First-principles data

Compound	Space group	Theory	Bulk modulus B0 [GPa]	lab value
Ni4SnAs3 (nickel tin arsenide)	Imm2	r²SCAN	143	-
alpha-divanadium carbide	-	r²SCAN	260	-
monoclinic AlNbO4	C2/m	r²SCAN	193	-
YTa2N4 (yttrium tantalum nitride)	Cmcm	r²SCAN	268	-
Ca-Pd-Cu compound CaPdCu4	P-6m2	r²SCAN	110	-
Zr4TiN5 (zirconium titanium nitride)	I4/m	r²SCAN	263	-
SrTa2Sb2O9	Fmm2	PBEsol	87	-
iron mononitride	F-43m	r²SCAN	168	FeN (P63/mmc): bulk modulus = 185 GPa (single crystal, single-crystal synchrotron XRD in a diamond anvil cell)